## CuHgI2 [P2/m]
r2SCAN+rVV10 results
computed least direct gap: 0.87 eV
computed band gap with spin-orbit coupling: 0.79 eV

## C₁₁H₁₄BrNO₃ [No. 4]
r2SCAN+rVV10 results
field gradient Vzz (N): -7.91 ×10²¹ V/m²
field gradient's asymmetry (N): 0.06
quadrupole coupling size (N): 3.91 MHz
highest NQR line (N): 2.99 MHz
field gradient Vzz (Br): 72.7 ×10²¹ V/m²
field gradient's asymmetry (Br): 0.11

## SrCuTeO5 [C2/c]
r2SCAN shifted to the HSE06 gap results
refractive index at 589 nm (at 5° from a): 1.95
refractive index at 589 nm (nearly perpendicular to the ab plane): 2.00
refractive index at 589 nm (along b): 2.11

## ordered Ba₀.₂Sr₀.₈O [No. 12]
r2SCAN shifted to the HSE06 gap results
refractive index at long wavelengths: 1.85
electronic permittivity: 3.42
refractive index at 589 nm: 1.88
birefringence at long wavelengths: 0.002
birefringence at 589 nm: 0.002
Abbe number: 34

## Rb4TlZn3F12 [Im-3m]
r²SCAN results
electron density of states mass: 6.2 m_e
effective density of conduction states at 300 K: 3.9e+20 per cm³
distance to the next conduction band of its spin: 4.01 eV
hole mass: 3.2 m_e
hole density of states mass: 6.9 m_e
effective density of valence states at 300 K: 4.5e+20 per cm³

## K₄BeBi₂ [No. 166]
r2SCAN+rVV10 results
energy above hull: 42 meV/atom
cohesive energy: 2.19 eV/atom
density: 3.34 g/cm³
formation energy with spin-orbit coupling: -0.370 eV/atom

## HfFeAs [Pnma]
r²SCAN results
mean spins with what they induce (Fe): 2.23 μB

## ordered V₃Ga₀.₇₅Al₀.₂₅ [No. 47]
r²SCAN results
electrons per atom (filled shells, V 3d): 4.0
band centre from the Fermi level (filled shells, V 3d): -1.56 eV
electrons per atom (filled shells, Ga 4s): 1.2
band centre from the Fermi level (filled shells, Ga 4s): -7.32 eV
electrons per atom (filled shells, Ga 4p): 2.8
band centre from the Fermi level (filled shells, Ga 4p): -2.89 eV

## SrLuAuSe₃ [No. 11]
r2SCAN+rVV10 results
field gradient Vzz (Sr): 2.83 ×10²¹ V/m²
field gradient's asymmetry (Sr): 0.68
quadrupole coupling size (Sr): 20.9 MHz
highest NQR line (Sr): 3.34 MHz
field gradient Vzz (Lu): -4.92 ×10²¹ V/m²
field gradient's asymmetry (Lu): 0.92

## Sc₆SnAs₂Te₃ [No. 12], 119Sn Mössbauer spectrum
r²SCAN results
isomer shift against CaSnO3 or SnO2 (Sn): 1.92 mm/s
quadrupole splitting (Sn): 0.19 mm/s
field gradient Vzz (Sn): -2.25 ×10²¹ V/m²
field gradient's asymmetry (Sn): 0.24

## CoHC₅O₄ [No. 12]
r²SCAN results
field gradient Vzz (Co): -7.36 ×10²¹ V/m²
field gradient's asymmetry (Co): 0.63
quadrupole coupling size (Co): 74.7 MHz
highest NQR line (Co): 15.3 MHz
field gradient Vzz (H): 2.86 ×10²¹ V/m²
field gradient's asymmetry (H): 0.04

## SrPtSn [No. 189]
r²SCAN results
volume: 24 Å³/atom
observed: SrPtSn (Pnma): volume 23.97 Å³/atom (diffraction)

## Sr₂TiMoO₆ [No. 12]
r2SCAN+U results
gap slope with pressure: -9.3 meV/GPa
computed gap slope with log volume: 1.69 eV
computed least direct gap slope with log volume: -0.61 eV
log moment slope with log volume: 0.30
hydrostatic bulk modulus: 181 GPa

## Hf₄InSnB₂ [No. 187]
r²SCAN results
interband ε2 (3 eV): 13
interband ε2 (5 eV): 9.4

## Sr₆TeSe₃S₂ [No. 12]
r2SCAN+rVV10 results
elastic constant (C46): -5.4 GPa

## Ca₂AuGa₃Al₄ [No. 115]
r²SCAN results
computed band gap with spin-orbit coupling: 0.00 eV

## Ag₂Au₂Zn₇ [No. 12]
r²SCAN results
plasma frequency: 7.74 eV
rms Fermi velocity: 12.5 ×10⁵ m/s
resistivity times mean free path: 10.7 ×10⁻¹⁶ Ω m²
lowest plasma frequency: 7.18 eV
highest plasma frequency: 8.09 eV
resistivity times mean free path along best axis: 10.0 ×10⁻¹⁶ Ω m²

## SrMg₂InSn₂ [No. 164]
r²SCAN results
unscreened plasma energy of free electrons: 4.22 eV
least unscreened plasma energy over polarisations: 2.61 eV
lowest plasmon: 11.61 eV
plasmonic quality −ε1/ε2 at 633 nm: 0.16
sunlight absorbed by an opaque piece: 37 %
daylight through a 10 nm film: 15 %

## C12H10Cl2N2S2 [P21/c]
r2SCAN+rVV10 shifted to the HSE06 gap results
refractive index at 589 nm (at 31° from c): 1.82
refractive index at 589 nm (along b): 1.84
refractive index at 589 nm (at 50° from a): 2.19

## MgCo4P2 [P42/mnm]
r²SCAN results
reflectance (450 nm): 53 %
reflectance (550 nm): 56 %
reflectance (633 nm): 60 %
reflectance (650 nm): 61 %

## Rb₂NaCu₂F₇ [No. 139]
r2SCAN+U results
mean Bader basin volume (Rb): 24.5 Å³
mean Bader basin volume (Na): 9.8 Å³
mean Bader basin volume (Cu): 8.4 Å³
mean Bader basin volume (F): 14.4 Å³

## BaAu₂In₂ [No. 62]
r²SCAN results
interband ε2 (0.5 eV): 89
interband ε2 (0.75 eV): 54
interband ε2 (1 eV): 41
interband ε2 (1.25 eV): 31
interband ε2 (1.5 eV): 21
interband ε2 (2 eV): 11

## CH6Br3HgP [P1]
r2SCAN+rVV10 results
energy of formation: -0.3 eV/atom

## ScIn₂Al [No. 123]
r²SCAN results
resistivity times mean free path along worst axis: 13.7 ×10⁻¹⁶ Ω m²